DFT results

VRu5ZrN7 in R3m by r2SCAN+rVV10 -> total magnetic moment per atom 0.21 μ_B/atom
CaBi4O6Br2 in I4/mmm by BEEF-vdW -> heat of formation -1.54 eV per atom
PtAu in R-3m, No. 166 by r2SCAN -> heat of formation 0.02 eV per atom
Mg2Cd2Zn3S7 in Cm, No. 8 by MACE-MPA-0 (machine-learned potential) -> average volume per atom 22.6 Å^3/atom
Ti2W2Cu3 in P3m1, No. 156 by PET-MAD-S 1.6 (machine-learned potential) -> incompressibility 164 GPa
Pt3Pd2In in Fddd by r2SCAN -> first-shell Pt bond distance (max.) 2.845 Å
ZnMnSi in P4/nmm, No. 129 by PBEsol (remark: not the ground state) -> elastic stiffness constant C13 82.01 GPa, elastic stiffness constant C33 296.4 GPa, elastic stiffness constant C44 31.21 GPa, maximum site-projected spin moment 1.739 μB, polycrystalline Poisson's ratio ν (Hill average) 0.328, polycrystalline longitudinal sound velocity 5.870 km/s
ZrTl2Ga in I4/mmm, No. 139 by PET-OMat-S (machine-learned potential) -> average volume per atom 22.4 Å^3/atom
cubic perovskite BaNbO3, under biaxial strain of +1% in the (111) plane by PBEsol -> density of states N(E) averaged over approximately EF ± 0.2 eV 0.250 states/eV per atom, E(ε) − E(0) 2.396 meV per atom, average of the two in-plane principal stresses (tension taken as positive) 2.976 GPa
disilver selenide (Ag2Se) in P-3m1, No. 164 by optPBE-vdW -> average volume per atom 21.4 Å^3/atom; vs observed: Ag2Se (P212121): volume 19.80 Å³/atom (diffraction)
GdAu6Si2 in P4/mmm, No. 123 by SCAN+rVV10 (remark: doubtful: it relaxed to a cell whose proportions differ from the given one's by over 8%) -> total magnetic moment per atom 0.79 μ_B/atom
C2H7NS in Cc, No. 9 by HSE06+D3 -> theoretical bandgap energy 4.89 eV
C32H34N2O2Te2 in P-1, No. 2 by MS0 -> me* 2.71 mₑ
PbSrInSbO6 in F-43m, No. 216 by MS2 -> me* 0.25 mₑ
In6C3N2 in R-3m by PBEsol -> elastic stiffness constant C33 185.1 GPa, elastic stiffness constant C44 46.81 GPa, polycrystalline Poisson's ratio ν (Hill average) 0.308, polycrystalline longitudinal sound velocity 5.077 km/s, transverse elastic wave velocity in the polycrystal 2.674 km/s, Debye temperature (elastic) 350.3 K
InBAsSb in P4/mmm, No. 123 by PBEsol+SOC -> density of states N(E) averaged over approximately EF ± 0.2 eV 0.474 states/eV per atom, ⟨vF⟩ 9.736 10⁵ m/s
LiLuS2 in R-3m, No. 166, (0001) in-plane biaxial strain of -4.5%, no out-of-plane cell relaxation by DD-r2SCANH -> theoretical minimum direct band gap 4.333 eV
MgTaAg6 in P4/mmm, No. 123 by PBEsol -> density of states N(E) averaged over approximately EF ± 0.2 eV 0.652 states/eV per atom
Ga3Al2P4As in R3m, No. 160 by HSE06 (remark: doubtful: it includes the strain energy of another functional's geometry) -> heat of formation -0.58 eV per atom
CaAu4Sn in F-43m by PET-OMat-S (machine-learned potential) -> heat of formation -0.43 eV per atom
Hf2CoIr2NiAl2 in P-4m2, No. 115 by PET-OMat-S (machine-learned potential) -> elastic stiffness constant C44 76.99 GPa, polycrystalline Poisson's ratio ν (Hill average) 0.374, polycrystalline longitudinal sound velocity 4.495 km/s, transverse elastic wave velocity in the polycrystal 2.015 km/s, Debye temperature (elastic) 274.1 K
SrHfSb2O8 in P-3m1, No. 164 by r2SCAN -> strong-absorption edge at α = 10 × 10⁴ cm⁻¹ 3.990 eV, reflectance at 589 nm 9.974 %, optical constant n at 589 nm 1.923, extinction coefficient at 589 nm 0.000, optical constant n at 193 nm 2.032, extinction coefficient at 193 nm 0.345
Fe2B in I4/mcm, at 3 GPa by rSCAN -> theoretical bandgap energy 0.00 eV; vs observed: Fe2B (I4/mcm) at ambient pressure: band gap 0 eV (a metal, no gap)
MgTiCdGa in Pmmm, -1% biaxial strain in the (010) plane by vdW-DF2 -> reflectance at 589 nm 52.26 %, optical constant n at 589 nm 3.875, extinction coefficient at 589 nm 2.950, optical constant n at 193 nm 0.395, extinction coefficient at 193 nm 2.144
Cd5Hg3Se6Te2 in R3m, No. 160, uniaxial strain ∥ [1-100]: +1.5%, transverse dimensions constant by HISS -> theoretical minimum direct band gap 0.506 eV, E(ε) − E(0) 1.678 meV per atom, uniaxial stress σ (positive in tension) 1.183 GPa
ZnInSbTe in R3m, No. 160 by PET-OMAD-S (machine-learned potential) -> lowest Γ-point phonon frequency excluding acoustic modes (imaginary reported as negative) 41.16 cm⁻¹
Sr2Li2STeF2 in P4mm, No. 99 by r2SCAN+rVV10 (remark: doubtful: two programs disagree under rev-vdW-DF2) -> lattice parameter c 9.137 Å
WRu2Ni in P4/mmm, No. 123 by WC -> density of states N(E) averaged over approximately EF ± 0.2 eV 0.606 states/eV per atom, ⟨vF⟩ 4.495 10⁵ m/s
GdTlS2 in R-3m by HSE06 -> average volume per atom 26.9 Å^3/atom
ordered Al0.25Ga0.75N in Amm2, No. 38, using the AlIn3N4 cell parameters by HSE06 -> mean NN distance 2.061 Å, average distance from the Ga site to its 4 nearest neighbors 2.104 Å
Nb3Ti2Mo2 in R-3m, No. 166 by HSE06 -> theoretical bandgap energy 0.00 eV
C6H12Cl2HgN4Te3 in P-1, No. 2 by r2SCAN+rVV10 -> average volume per atom 13.8 Å^3/atom